Computed values

| compound | space group | case | experimental value | theory | remark | result |
|---|---|---|---|---|---|---|
| NbNiSi | F-43m | (110) surface, 5.9 Å film | - | PBE | - | WF 4.59 eV |
| Cu2SeSO8 | Amm2 | - | - | PBE+D3(BJ) | - | net magnetization 0.17 μB per atom |
| rhombohedral GaAlO$_3$ | R$\bar{3}$, No. 148 | Sn replacing Al, 1 of 8 replaced | - | LDA | doubtful: it includes the strain energy of another functional's geometry | energy of substitution 6.77 eV |
| (11$\bar{2}$0) trigonal Ga$_2$AlSbAs$_2$ surface | P3m1, No. 156 | 8.2 Å thick | - | PET-MAD-S 1.6 (machine-learned potential) | - | surface energy per unit area 0.64 J/m^2 |
| (001) orthorhombic PtPdZn$_2$ surface | Cmcm, No. 63 | 6.1 Å thick | - | PBEsol | - | surface energy per unit area 1.68 J/m^2 |
| (11$\bar{2}$0) trigonal ordered Hg$_{0.5}$Zn$_{0.5}$Se surface | P3m1, No. 156 | 8.3 Å thick | - | PBE | - | ionisation energy 5.61 eV |
| monoclinic Hf$_2$ZrSe$_6$ | C2/m, No. 12 | two-dimensional structure, 1L | - | LDA | doubtful: it includes the strain energy of another functional's geometry | heat of formation -1.26 eV/atom |
| rhombohedral Lu$_2$Zn$_{17}$ | R$\bar{3}$m, No. 166 | - | - | LAK | - | density of states within about 0.4 eV of the Fermi energy 0.212 states/eV per atom |
| monoclinic CoAl$_7$ | C2/m, No. 12 | - | - | PET-OMat-S (machine-learned potential) | - | VRH shear modulus G 32.02 GPa; Hill-averaged Young's modulus 86.39 GPa |
| ZrTaC2 | R-3m | - | - | PBEsol | - | unit cell dimension a 3.210 Å; lattice parameter c 15.82 Å |
| (010) monoclinic ordered Sb$_2$Se$_{0.5}$Te$_{2.5}$ surface | Cm, No. 8 | 8.5 Å thick | - | r2SCAN | doubtful: it includes the strain energy of another functional's geometry | surface energy per unit area 0.22 J/m^2 |
| CaMgS2 | R-3m | (10-10) surface, 6.7 Å film | - | r2SCAN | doubtful: it includes the strain energy of another functional's geometry | surface energy per unit area 1.04 J/m^2 |
| (100) tetragonal Na$_2$HgO$_2$ surface | I4/mmm, No. 139 | 6.9 Å thick | - | HSE06@PBE | - | theoretical VBM–CBM gap 2.43 eV |
| Hf3ZrO8 | I-42m | neutral O interstitial, 24-atom cell | - | HSE06@PBE | - | theoretical maximum gap around the Fermi energy 6.183 eV; theoretical ε(lowest unoccupied) − ε(highest occupied) 6.183 eV |
| Ni | Fm-3m | - | ordered moment 0.62 μB (for Ni, neutron scattering) | r2SCAN | - | density of states within about 0.4 eV of the Fermi energy 1.204 states/eV per atom; spin polarisation near the Fermi level -74.00 %; largest atomic spin magnetic moment 0.776 μ_B |
| trigonal H$_2$CdO$_2$ | P$\bar{3}$m1, No. 164 | two-dimensional structure, number of layers: 4 | - | LDA | - | ionisation energy 4.44 eV |